First-principles data

Within HSE06@PBE, Ga3P2Sb in I-4m2, #119 ((110) in-plane biaxial strain of -1.5%) is found to have a theoretical band gap Eg of 1.2 eV. In the lab, Ga3P2Sb (alloy, F-43m) shows a band gap of 1.7 eV (film, spectroscopic ellipsometry).
CuPt-ordered GaAlAs2 in R3m (+1.5% uniaxial strain along [0001]) was studied in PBEsol0 (remark: doubtful: the k-mesh, or the interpolation on it, may be too coarse), where its theoretical band gap Eg equals 2.2 eV.
Within HSE06, inverse spinel cadmium indate in Imma, #74 is found to have a theoretical band gap Eg of 1.6 eV.
NbRuSr2O6 in P4/mmm, #123 was studied in PBE+rVV10L, where its theoretical band gap Eg equals 0.0 eV.
Within HSE06@PBE, GaTlSTe in Pm, #6 is found to have a theoretical band gap Eg of 0.8 eV.
Within PBE, HfGeO4 in P-4m2 (at 5 GPa) is found to have a theoretical band gap Eg of 1.1 eV.
Within rev-vdW-DF2, InB3N4 in Imm2, #44 (under 3 GPa) (remark: doubtful) is found to have a theoretical band gap Eg of 0.7 eV.
Within PBEsol+D3(BJ), Cs2SnGeCl6 in P4/mmm is found to have a theoretical band gap Eg of 0.2 eV.
Within PBE+D4, HgCdSTe in Pmm2, #25 ((001) in-plane biaxial strain of +2%) is found to have a theoretical band gap Eg of 0.0 eV.
TiWSSe3 in P3m1, #156 ((0001) in-plane biaxial strain of -1.5%) was studied in PBE+D3(BJ), where its theoretical band gap Eg equals 0.0 eV.
GaInAl2O6 in P-6m2, #187 (fixed Sc2InGaO6 cell) was studied in HSE06, where its theoretical band gap Eg equals 2.6 eV.
Within LDA, Sn5C4Ge in R3m, #160 (under 10 GPa) is found to have a theoretical band gap Eg of 0.0 eV.